Calculated properties

At the DD-RSH-CAM level, SrCaMg4O6 in C2/m (+0.5% biaxial strain in the (001) plane) shows a calculated band gap of 6.52 eV.
According to HSE06+D3(BJ), trigonal Hf4S5Se5Ti in P3m1, no. 156 (remark: doubtful: the run may have ended in a false, metastable or unconverged electronic or spin state) has a calculated band gap of 0.49 eV.
According to SCAN, rhombohedral Ag6AsO8P in R3, no. 146 (-4.5% biaxial strain parallel to (10-10)) (remark: doubtful: the cells may differ in a second way, such as a distortion that only some of them made, so their differences needn't come from the stated change) has a calculated band gap of 0.40 eV.
At the evGW0@r2SCAN level, tetragonal CdCuGaHgTe4 in I-4, no. 82 shows a calculated band gap of 0.84 eV.
According to evGW@r2SCAN, C14H8Se2 in P21/c has a calculated band gap of 4.76 eV.
According to HSE06, monoclinic Li2MgS2Se2Si in C2, no. 5 has a calculated band gap of 3.86 eV.
At the MS2 level, trigonal S7Sn3TeTi in P3m1, no. 156 shows a calculated band gap of 0.00 eV.
At the DD-r2SCANH level, triclinic C6H12N2PdS4 in P-1, no. 2 (at a pressure of 6 GPa) shows a calculated band gap of 3.76 eV.
At the DD-PBE0 level, trigonal Bi2CN2O2 in P-3m1, no. 164 shows a calculated band gap of 3.01 eV.
At the HSE06 level, monoclinic TaW7 in C2/m, no. 12 (+1.6% strain along [100], no Poisson relaxation) shows a calculated band gap of 0.00 eV.
At the HSE06 level, tetragonal Cu2Rb2S4Ti in P42/mcm, no. 132 shows a calculated band gap of 2.66 eV. Experimentally, it has a band gap of 2.19 eV (optical absorption).
According to rSCAN, TiAgF6 in Fm-3m has a calculated band gap of 0.00 eV.
At the GW (G0W0@r2SCAN) level, tetragonal AgBi2CuO2S2 in P-4m2, no. 115 shows a calculated band gap of 1.06 eV.
At the DD-r2SCANH level, wurtzite TeZn in P63mc, no. 186 (-1.6% biaxial strain parallel to (10-10)) shows a calculated band gap of 2.43 eV. In the lab, TeZn (P63mc) shows a band gap of 2.3 eV (nanostructure, micro-photoluminescence of single nanowires at room temperature).
At the M06-SX level, α-Zn2V2O7 in C2/c (at 4.5 GPa) shows a calculated band gap of 4.00 eV.
At the optB88-vdW+U+SOC level, orthorhombic FeLaO3 in Imma, no. 74 shows a calculated band gap of 1.33 eV.
At the LAK level, hexagonal STi in P-6m2, no. 187 (at a pressure of 4 GPa) shows a calculated band gap of 0.00 eV.
At the AM05 level, monoclinic Au4K4PbSn in C2, no. 5 shows a calculated band gap of 0.00 eV.
At the TM level, monoclinic AgAl5Co2Cu2 in C2/m, no. 12 shows a calculated band gap of 0.00 eV.
According to B3PW91, orthorhombic LaOS in Cmce, no. 64 has a calculated band gap of 2.96 eV. Measurements on it find a band gap of 2.56 eV (powder, diffuse reflectance).
According to HSE06, trigonal As2Sn2Te5 in P-3m1, no. 164 (P-3m1 site ordering, fraction of unlike pairs = 14%) has a calculated band gap of 0.00 eV.
According to WC, rhombohedral AsAu3Bi2H3La3 in R3, no. 146 has a calculated band gap of 0.56 eV.
According to r2SCAN, TiFe2AlO6 in P4/mmm has a calculated band gap of 0.00 eV.
At the HSE06 level, tetragonal LiNaRaSnTe4 in I-4, no. 82 shows a calculated band gap of 1.71 eV.